When GaCuSe2 (I-42d) at ambient pressure is measured, the volume is 21.76 Å³/atom (293 K, diffraction). According to PET-OMat-S (machine-learned potential), chalcopyrite GaCuSe2 (I-42d, no. 122) (pressurized to 1 GPa) has an average volume per atom of 22 Å3/atom. According to PET-MAD-S 1.6 (machine-learned potential), cubic HfSrO3 (Pm-3m, no. 221) (pressurized to 4 GPa) has an average volume per atom of 14 Å3/atom. According to PBE, PtCoFe6 (P4/mmm, no. 123) has an average volume per atom of 12 Å3/atom. Experiment gives unstrained TaLiO3 (R3c) a volume of 10.56 Å³/atom (diffraction). According to PET-MAD-S 1.6 (machine-learned potential), ferroelectric TaLiO3 (R3c, no. 161) ((0001)-plane biaxial strain: +1%) has an average volume per atom of 11 Å3/atom. At the PET-MAD-S 1.6 (machine-learned potential) level, Nb3Ta2HfC6 (Cm, no. 8) ((100)-plane biaxial strain: +3%) shows an average volume per atom of 12 Å3/atom. According to PBE, NiPtSi (P6_3/mmc, no. 194) (pressurized to 7.5 GPa) has an average volume per atom of 12 Å3/atom. At the SevenNet-0 (machine-learned potential) level, ScB2N3 (Cm, no. 8) ((001)-plane biaxial strain: +1.5%) shows an average volume per atom of 9 Å3/atom. At the r²SCAN level, TiHfSr3O7 (I4mm, no. 107) ((001)-plane biaxial strain: -2.4%) shows an average volume per atom of 13 Å3/atom. At the LDA level, NaBrF (I4/mmm) shows an average volume per atom of 18 Å3/atom. At the PBE+D3(BJ) level, MoTaS4 (P-3m1, no. 164) shows an average volume per atom of 18 Å3/atom. According to vdW-DF-cx, Li2PbNBi (P4mm, no. 99) has an average volume per atom of 19 Å3/atom. According to LDA, Li8TiO6 (P63cm) has an average volume per atom of 9 Å3/atom. At the MACE-MPA-0 (machine-learned potential) level, NiPt6Si (P4/mmm) shows an average volume per atom of 15 Å3/atom. Experiment gives Ga2CdS4 (I-4) a volume of 22.37 Å³/atom (diffraction). At the LDA level, Ga2CdS4 (Fd-3m, no. 227) shows an average volume per atom of 19 Å3/atom. According to PBE, GaAlN2 (P3m1) (+2% biaxial strain in the (0001) plane) has an average volume per atom of 12 Å3/atom. According to PBEsol, AlGaO3 (R3c, no. 161) has an average volume per atom of 9 Å3/atom.